DFT results

| Formula | Space group | Case | Theory | Result | measured |
|---|---|---|---|---|---|
| B2NAs | P-4m2 | +3% uniaxial strain along [110], other dimensions held | DFT (r2SCAN) | elastic strain energy 10.22 meV atom⁻¹; longitudinal stress in uniaxial tension (+) or compression (−) 11.58 GPa | - |
| B2PSb | R3m | [0001] axis strained uniaxially by +3% | r2SCAN+D4 | electron effective mass m* 0.31 mₑ | - |
| elpasolite cesium silver antimony chloride | - | - | DFT (r2SCAN) | a-axis lattice constant 10.69 Å; density 3.846 g/cm³; nearest-neighbor distance averaged over all atoms 2.881 Å | a = 10.713 Å (powder X-ray diffraction) |
| AgCuSn | F-43m | - | DFT (PBEsol) | ρ(300 K) 5.8 μΩ-cm | - |
| HfNbGe2 | P4/mmm | - | PET-MAD-S 1.6 (machine-learned potential) | lowest optical phonon frequency at Γ (imaginary shown as negative) -53.13 1/cm | - |
| 3C-gallium phosphide | - | - | DFT (PBEsol) | m_h* (harmonic average over directions) 0.206 mₑ; Voigt–Reuss–Hill shear modulus 53.03 GPa; E_Hill 131.7 GPa; stiffness matrix element C11 134.6 GPa; stiffness matrix element C12 60.32 GPa | hole mass = 0.6 m_e (cubic), shear modulus = 58 GPa (zincblende, isotropic polycrystal average), Young's modulus = 140 GPa, C11 = 142 GPa (293 K), C12 = 62.53 GPa (single crystal, 300 K) |
| rock-salt potassium bromide | Fm-3m | - | DFT (PBEsol) | bulk modulus B_0 15 GPa | bulk modulus = 15 GPa (adiabatic) |
| marcasite-type FeSe2 | Pnnm | +1% uniaxial strain along [001] | DFT-LDA | cell volume per atom 15.6 Å³ per atom | unstrained FeSe2 (Pnnm): volume = 16.61 Å³/atom (diffraction) |